compound, space group, system, lab value, functional, volume [Å³/atom]
Sc2SiAl, Pmma, -, -, DFT-r2SCAN, 18.3
PbCd4TeSe4, Cm, -, -, DFT (LDA), 29.7
cubic AgMgY2, "Fm-3m, no. 225", -, -, DFT-PBEsol, 24.6
cubic BN, "F-43m, no. 216", under biaxial strain of +0.5% in the (111) plane, unstrained BN (F-43m): volume 5.91 Å³/atom (diffraction), BLYP+D3(BJ), 6.1
rhombohedral AlGa3O8Zn2, "R-3m, no. 166", under biaxial strain of -3% in the (0001) plane, -, DFT-r2SCAN, 9.7
rhombohedral Pb5S4Se, "R3m, no. 160", -, -, revPBE0, 31.4
orthorhombic Co3Fe6Ni, "Amm2, no. 38", -, -, SOGGA, 10.8
Cu3Au-type InNi3, -, uniaxial [110] strain of -1%, -, r²SCAN+rVV10, 12.5
PbO2, Pnnm, -, PbO2 (P42/mnm): volume 13.88 Å³/atom (diffraction), DFT (LDA), 13.7
rhombohedral Al4InP4Sb, "R3m, no. 160", uniaxial [11-20] strain of -3%, -, DFT-r2SCAN, 22.8
trigonal MoTa2, "P-3m1, no. 164", -, -, SevenNet-l3i5 (machine-learned potential), 17.4
Nb2Pt3, I4/mmm, -, -, DFT-PBEsol, 15.7